Computed values

Ge2Ir2Nd (I4/mmm, No. 139) by r2SCAN meta-GGA => formation energy per atom -0.85 eV atom⁻¹
tetragonal FOY by r2SCAN meta-GGA => volume per atom 13.3 Å³ per atom [experiment: FOY (R-3m): volume = 13.10 Å³/atom (diffraction)]
Ti2GeO6 (C2) by an optimally tuned hybrid (PBE-based) => optimally tuned αSR 27.0 %, WF spread Ω for the orbital used to tune the hybrid 1.59 Å²
Cs2GeI6 (Fm-3m, No. 225) by HSE06 hybrid DFT => calculated Eg (direct) 0.33 eV
KAgCrO4 (P-3m1) by r²SCAN+U => magnetic moment 0.00 μB per atom
Cr7Cs2S8 (C2/m, No. 12) by r2SCAN meta-GGA => volume per atom 25.6 Å³ per atom
CrCs4P4Si (P2/m, No. 10) by r²SCAN+rVV10 => maximum local moment m_max 1.93 Bohr magnetons, saturation magnetization 0.00 T, energy change from FM to the most stable non-FM ordering -20 meV per magnetic atom
LiIrSe2 (P-3m1) by r²SCAN+rVV10 => formation energy per atom -0.75 eV atom⁻¹
calcite-type BO3Ti by r2SCAN meta-GGA => ρ 3.79 g/cm3, cohesive energy of the solid 6.72 eV atom⁻¹
CoLa5Si2 (Fmmm, No. 69) by r2SCAN meta-GGA => maximum local moment m_max 1.60 Bohr magnetons, saturation magnetization 0.00 T, modulus of the electron spin polarization P(EF) 0.0 %, energy change from FM to the most stable non-FM ordering -38 meV per magnetic atom
BCoMn (Amm2, No. 38) by r2SCAN meta-GGA => ρ 7.17 g/cm3, cohesive energy of the solid 4.99 eV atom⁻¹, D(EF) 0.374 per eV per atom
Fe2Se4Zn (I-4, No. 82) by r2SCAN meta-GGA => volume per atom 23.8 Å³ per atom
Hf2GeO6 (C2/c) by r2SCAN meta-GGA => volume per atom 10.6 Å³ per atom
PScSe4Th2 (C2/c, No. 15) by PBEsol, Reuss's bound at 300 K => PBEsol-calculated K_Reuss at 300 K 67 GPa
InNaPt6Zn4 (I4/mmm, No. 139) by r2SCAN meta-GGA => bulk modulus K 166 GPa
Li2VF6 (P42/mnm) by r²SCAN+U (remark: the magnetic order is undecided) => magnetic moment 0.11 μB per atom
Sr5Cu2F12 (P4/mmm) by r²SCAN+rVV10 => ρ 4.43 g/cm3, decomposition energy (negative if stable) 53 meV per atom, cohesive energy of the solid 5.13 eV atom⁻¹
Na2CO2(C2O4) (C2/m) by HSE06 hybrid DFT => calculated Eg (direct) 5.11 eV, ρ 1.71 g/cm3
O4Rb3Ru (P-1, No. 2) by r2SCAN meta-GGA => maximum local moment m_max 1.34 Bohr magnetons, saturation magnetization 0.00 T, energy change from FM to the most stable non-FM ordering -50 meV per magnetic atom
Cs2O4Sr (I-42d, No. 122) by r2SCAN meta-GGA => magnetic moment 0.00 μB per atom
Ba2H6NaTc (Fm-3m, No. 225) by G0W0 with the Bethe-Salpeter equation (from r²SCAN) => lowest zero-momentum exciton energy EX (G0W0/BSE) 1.71 eV, calculated binding energy of the exciton associated with the optical gap 0.74 eV
LiMnO4V (Cmcm, No. 63), gap: HSE06, wavelength: 589, thickness: 500 by r²SCAN+U with independent particles and HSE06's gap, at 589 nm => real part of the refractive index at 589 nm (provided the direct gap exceeds the photon energy) 2.18, birefringence Δn at 589 nm for a photon energy below the direct gap 0.095
ZnFeO2 (Fdd2) by r²SCAN+U => formation energy per atom -1.52 eV atom⁻¹
Rb2BaI4 (I-42d) by r²SCAN+rVV10 => ρ 4.48 g/cm3, decomposition energy (negative if stable) 0 meV per atom, cohesive energy of the solid 3.27 eV atom⁻¹
Al2O4Sr (Pnma, No. 62) by r2SCAN meta-GGA => formation energy per atom -3.16 eV atom⁻¹ [experiment: Al2O4Sr (P21): formation enthalpy = -2340.5 kJ/mol (298 K)]
C4HgN4Se4Zn (I-4, No. 82) by r2SCAN meta-GGA => ρ 3.66 g/cm3, decomposition energy (negative if stable) 345 meV per atom, cohesive energy of the solid 4.22 eV atom⁻¹
Ba2KLaS4 (Cmmm, No. 65) by r²SCAN+rVV10 => magnetic moment 0.00 μB per atom
CaH3N (P21/c, No. 14) by r2SCAN meta-GGA => magnetic moment 0.00 μB per atom
EuMgPb (Pnma, No. 62) by r2SCAN meta-GGA => maximum local moment m_max 6.92 Bohr magnetons, saturation magnetization 0.94 T, modulus of the electron spin polarization P(EF) 86 %, energy change from FM to the most stable non-FM ordering 9 meV per magnetic atom
LiSnY (P63/mmc, No. 194) by r2SCAN meta-GGA => ρ 5.10 g/cm3, decomposition energy (negative if stable) 65 meV per atom, cohesive energy of the solid 3.69 eV atom⁻¹, D(EF) 0.33 per eV per atom
ClK2O7 (Pmn21, No. 31) by r2SCAN meta-GGA (remark: the magnetic order is undecided) => maximum local moment m_max 0.31 Bohr magnetons, saturation magnetization 0.07 T, energy change from FM to the most stable non-FM ordering 0.0 meV per magnetic atom
F6MnSi (R-3, No. 148) by HSE06 hybrid DFT => calculated bandgap 6.87 eV